Simulation summary

- VTe4 (space group P4/mcc), interstitial Cl: r²SCAN+rVV10 change in cell volume induced by one extra chlorine atom 20.5 Å3, change in total magnetic moment of the cell on adding one Cl atom 2.4 μ_B
- V8Cr (space group I4/mmm), (301) surface: r²SCAN surface formation energy 2.49 J/m2
- L12 TiZn3: r²SCAN maximum local magnetic moment 0.71 μ_B, magnetization 0.00 T, spin polarization ratio at the Fermi energy (absolute value) 0.00 %, energy advantage of parallel spin alignment over the best alternative arrangement -27 meV per magnetic atom
- SrBi3 (space group Pm-3m), (111) surface: r²SCAN (remark: on (111), next to Bi and Sr) energy of dissociatively adsorbed H2O with adjacent fragments, using the r²SCAN functional 0.30 eV
- wurtzite-derived BeSiN2: r²SCAN+rVV10 energy separation to the next conduction band at the CBM 0.63 eV, smallest energy separation to the next band among states near the valence band maximum 0.00 eV, mh* along the lightest direction 1.01 m0, maximum eigenvalue of the hole effective-mass tensor 2.61 m0, energy separation between the VBM and the opposite-spin valence band edge 0.00 eV, splitting between the top two valence bands at the VBM 0.02 eV
- CuMgInTe3 (space group Cm), (201) surface: r²SCAN+rVV10 (remark: may be polar) surface formation energy 0.50 J/m2
- Ag8MnSn3Te4S8 (space group Fmm2), (111) surface: r²SCAN+rVV10 surface formation energy 0.49 J/m2
- K2CdO2 (space group Pbcn): r²SCAN net magnetization 0.00 μB per atom
- TaNi2 (space group Fd-3m), non-spin-polarized: r²SCAN modulus of elasticity in shear 106 GPa, E-modulus 277 GPa
- scheelite LaNbO4: HSE calculated Eg (direct) 5.91 eV, crystal density 5.80 g/cc, energy above the lowest-energy combination of other phases -84 meV/atom [observed: LaNbO4 (monoclinic fergusonite, C2/c): band gap = 4.35 eV (powder, UV-vis diffuse reflectance); LaNbO4 (monoclinic, C2/c): density = 5.906 g/cm³ (powder, X-ray density, XRD unit cell)]
- W2O5 (space group P2/m): r²SCAN modulus of elasticity in shear 101 GPa, E-modulus 261 GPa
- LiBaSb (space group P4/nmm): r²SCAN average volume per atom 31.2 Å3/atom [observed: LiBaSb (P63/mmc): volume = 31.22 Å³/atom (293 K, diffraction)]
- Ca24Ti3GeO32 (space group Pm-3m): r²SCANh average volume per atom 13.8 Å3/atom
- Mg2Si (space group Fm-3m), (111) surface, atoms: as cut: r²SCAN+rVV10 semi-local DFT ionization potential (IP) 2.98 eV, depth of the conduction band minimum below the vacuum level in semilocal DFT 2.58 eV
- Li2Mn5Si5O16 (space group P1): r²SCAN+U bulk elastic modulus 50 GPa
- LuInO3 (space group P63cm): HSE net magnetization 0.00 μB per atom
- Hf4Zr3N8 (space group C2/m), neutral vacancy on the N sublattice (V_{N}), N-rich chemical potentials: r²SCAN energy of formation 3.83 eV
- C6Te2F12 (space group P21/c), (010) surface: r²SCAN surface formation energy 0.03 J/m2
- CuCrAs2S6 (space group P21/c): r²SCAN+rVV10 average volume per atom 20.8 Å3/atom
- CsPaO3 (space group Pm-3m): r²SCAN crystal density 7.87 g/cc, energy above the lowest-energy combination of other phases 5 meV/atom, atomization energy per atom 6.41 eV per atom
- C12F12 (space group P63/m): r²SCAN+rVV10 calculated bandgap energy 4.94 eV [observed: C12F12 (fluorographene): optical gap = 3.1 eV (fluorinated graphene paper, approximate, optical transmission)]
- Cu16Fe7ScSn8Se32 (space group I-42m): r²SCAN (remark: the magnetic order is undecided) net magnetization 0.06 μB per atom
- RuRh36Sn23 (space group R3): r²SCAN maximum local magnetic moment 1.85 μ_B, magnetization 0.04 T, spin polarization ratio at the Fermi energy (absolute value) 0.00 %, energy advantage of parallel spin alignment over the best alternative arrangement 10 meV per magnetic atom
- MnTi3V8O28 (space group R-3): r²SCAN maximum local magnetic moment 2.35 μ_B, magnetization 0.00 T, energy advantage of parallel spin alignment over the best alternative arrangement -3 meV per magnetic atom